According to DFT (PBEsol), MgZnO2 (Pmn21, orthorhombic) has a theoretical minimum direct energy gap of 1.724 eV. When MgZnO2 (alloy, P63mc) is measured, the band gap is 4.5 eV (film). At the DFT (PBEsol) level, VNb3N4 (R-3m, rhombohedral) (under 5 GPa pressure) shows an a of 3.033 Å, a lattice parameter c of 29.69 Å, a density of 8.123 g cm⁻³, a mean NN distance of 2.132 Å, a minimum first-shell distance around Nb of 2.167 Å and a longest Nb bond length in the first coordination shell of 2.173 Å. According to r2SCAN meta-GGA, LiNbO3-type magnesium metasilicate (-2.4% [1-100] uniaxial strain) has a mean atomic volume of 8.3 Å³/atom. In experiments on unstrained MgSiO3 (Pbca), the volume is 10.41 Å³/atom (diffraction). According to r2SCAN meta-GGA, Ti3W2Al11 (P4mm, tetragonal) (remark: doubtful: the average over energy may be far from the value at the Fermi level itself, and can even change the other way) has a density of states within about 0.4 eV of the Fermi energy of 0.362 states/eV per atom. At the DFT (PBEsol) level, Nb2Se5 (Pbam) (at 2 GPa) shows a density of 5.220 g cm⁻³, a mean NN distance of 2.444 Å and a shortest interatomic distance involving Nb of 2.432 Å. According to PBE+U, MnNi2V3O9 (Cmc21) has a max. atomic spin moment ms of 3.880 μB. According to DFT (PBE), RuIrCu6Al8 (Cmmm, orthorhombic) (+1% [100] uniaxial strain) has an a of 6.071 Å, a lattice parameter b of 22.93 Å, a lattice parameter c of 3.100 Å, a density of 6.852 g cm⁻³, a mean NN distance of 2.582 Å and a minimum first-shell distance around Cu of 2.575 Å. At the MEAM (force field) level, rock-salt niobium carbide (Fm-3m, cubic) (-2.4% biaxial strain in (001), no Poisson relaxation) shows a wavenumber of the lowest-lying optical phonon at the Brillouin zone centre (negative if imaginary) of 504.0 cm-1.